DFT results

We ran HSE06@PBE on the (10-10) surface of Ga5AlN6 (P31m) (9.5 Å film) and found that its calculated band gap is 3.27 eV. We ran PET-OMat-S (machine-learned potential) on CuAgCd (Cmcm) (remark: doubtful: the cell and its end members may not have kept one structure) and found that its Cu2Cd–Ag2Cd mixing energy (P63/mmc endmembers as reference) is 23.76 meV atom⁻¹. We ran DFT-PBEsol on a neutral Sn-on-Zn antisite (Sn_Zn) in Ag6ZnSn (Pmm2) (32-atom cell) and found that its density of states N(E) averaged over approximately EF ± 0.4 eV is 0.278 states/eV per atom. When ordered Ba0.5Sr0.5Hf0.5Ti0.5O3 (F-43m) is calculated with DFT-PBE, the ΔEf is -3.26 eV per atom. We ran PET-OMat-S (machine-learned potential) on Hf4CN3 (C2/m) and found that its bulk modulus K is 250 GPa. When MgZnSSe (P3m1) is calculated with DFT-PBE, the bulk modulus K is 54 GPa. We ran PBE+D3(BJ) on the (0001) facet of rhombohedral Sb (3.7 Å film) and found that its electron affinity (EA) is 4.06 eV. When a sheet of Janus PtSSe (P3m1) (4 layers) is calculated with optB88-vdW (remark: doubtful), the electron affinity (EA) is 5.69 eV. We ran SCAN on a sheet of MoSSe (Imm2) (2 layers) (remark: doubtful) and found that its me* is 0.59 mₑ. We ran HSE06@PBE on GaAl2N2As (P21) and found that its calculated band gap is 2.89 eV. When BPS4 (I-4) is calculated with DFT-PBEsol, the static relative permittivity is 8.4. When a Sb dopant on a Te site (Sb_Te) (next to 2 Y) in Ba2YInTe5 (P21) (1 in 20) is calculated with HSE06@PBE, the calculated max. energy gap near EF is 0.654 eV, the calculated E_LUMO − E_HOMO is 0.654 eV, the total spin magnetic moment of the cell is 1 μ_B and the largest local spin magnetic moment μ_spin is 0.205 μ_B. In the lab, undoped Ba2YInTe5 (Cmc21) shows a band gap of 1.36 eV (powder, diffuse reflectance). We ran HSE06@PBE on the (100) facet of β-NaFeO2-type ZnGeN2 (5.5 Å film) and found that its calculated band gap is 2.70 eV. When bulk ZnGeN2 (beta-NaFeO2-type orthorhombic, Pna21) is measured, the band gap is 3.4 eV (powder, UV-vis diffuse reflectance). We ran DFT-r2SCAN on a Sn dopant on an In site (Sn_In) in CuAu-type CuInSe2 (1 in 8) and found that its calculated E_LUMO − E_HOMO is 0.000 eV. We ran PBE+D3(BJ) on a Cl dopant on a Se site (Cl_Se) in SnSSe (P3m1) (under -1.2% of biaxial strain in the (0001) plane, 1 in 9) (remark: doubtful) and found that its energy of substitution is -0.90 eV. When a Nb dopant on a Ta site (Nb_Ta) in TaMoS2Se2 (P-6m2) (1 in 4) is calculated with rev-vdW-DF2 (remark: doubtful: the cells may differ in a second way, such as a distortion that only some of them made, so their differences needn't come from the stated change), the density of states N(E) averaged over approximately EF ± 0.4 eV is 0.477 states/eV per atom. When ordered SnGe0.5Si1.5N4 (Pm) is calculated with revPBE+D3(BJ), the calculated max. energy gap near EF is 2.042 eV and the calculated E_LUMO − E_HOMO is 2.042 eV. When a neutral C interstitial in CrAsBr (R3m) (24-atom cell, from the pure elements) is calculated with DFT-PBE (remark: doubtful: it includes the strain energy of another functional's geometry), the formation enthalpy is 1.99 eV. When the (010) facet of Cs2ZrPAs (Immm) (5.3 Å film) is calculated with RPBE (remark: doubtful: it includes the strain energy of another functional's geometry), the surface energy σ is 0.16 J/m2. When a neutral missing Pt atom (v_Pt) (site 2 of 3) in IrPt3Al6 (P3m1) (30-atom cell, from the pure elements) is calculated with DFT-PBEsol, the formation enthalpy is 2.91 eV. When Ti3VWSi3 (P6322) is calculated with DFT-r2SCAN, the Ti3V2Si3–Ti3W2Si3 mixing energy (P63/mcm endmembers as reference) is -17.02 meV atom⁻¹. When the (111) facet of L12 TaCo3 (Pm-3m) (4.2 Å film) is calculated with DFT-PBE, the vacuum work function is 4.74 eV. When ordered Zr0.25Ti0.75N (C2/m) is calculated with r2SCAN+D3(BJ) (remark: doubtful: it includes the strain energy of another functional's geometry), the ΔEf is -1.98 eV per atom. We ran DFT-PBE on LaSbTe (Cmme) (under +0.8% of biaxial strain in the (110) plane (on the ordered crystal's own axes)) and found that its a is 6.242 Å, its lattice parameter b is 6.306 Å and its c-axis length is 9.719 Å.